First-principles data

Within HSE06, Y3Sc2SiTe5 (space group No. 12) (+1.6% biaxial strain in the (010) plane, other dimensions held) is found to have a calculated electronic band gap of 0.00 eV.
Within vdW-DF3-opt2, Pb6IrO (space group P-31m) is found to have a calculated electronic band gap of 0.00 eV.
delafossite copper aluminum oxide (space group No. 166) (-1% uniaxial strain along [0001]) was studied in HSE06, where its calculated electronic band gap equals 3.59 eV.
ordered Y3Sc0.5In0.5N4 (space group No. 10) (-1.6% uniaxial strain along [100]) was studied in evGW0@r2SCAN, where its calculated electronic band gap equals 1.07 eV.
Within HSE06, Pb4CdS3Se2 (space group R3m) (+1.5% biaxial strain in the (11-20) plane) is found to have a calculated electronic band gap of 0.99 eV.
Within r2SCAN+rVV10, TiSn3Se8 (space group No. 164) is found to have a calculated electronic band gap of 0.23 eV.
ordered Hf0.5Zr0.5SnS2Se2 (space group No. 12) (on the lattice of HfZrTi2S4Se4) was studied in rev-vdW-DF2, where its calculated electronic band gap equals 0.00 eV.
In the lab, Cd2GeO4 (Pnma) shows a band gap of 3.15 eV (powder, photoelectrolysis spectra). Within PBEsol, cadmium orthogermanate (Cd2GeO4) (space group No. 55) is found to have a calculated electronic band gap of 0.59 eV.
Within HISS, Fe2Mn (space group No. 164) is found to have a calculated electronic band gap of 0.00 eV.
Hf6PtSn (space group P3) was studied in PBEsol, where its calculated electronic band gap equals 0.00 eV.
Cu3ZnAl2 (space group Immm) was studied in LDA, where its calculated electronic band gap equals 0.00 eV.
Within HSE06, Ag2Tl (space group Cmcm) is found to have a calculated electronic band gap of 0.00 eV.
Within HSE06, Sr2CdGeN (space group No. 11) (-1% biaxial strain in the (001) plane) is found to have a calculated electronic band gap of 0.00 eV.
Ti4N3 (space group No. 139) (at 10 GPa) was studied in r²SCAN, where its calculated electronic band gap equals 0.00 eV.
Sr2ZrTiO6 (space group P21/c) (on the lattice of Sr2ZrSnO6) was studied in HSE06, where its calculated electronic band gap equals 4.02 eV.
Pd2TeSeO6 (space group Cm) was studied in HSE06, where its calculated electronic band gap equals 2.57 eV.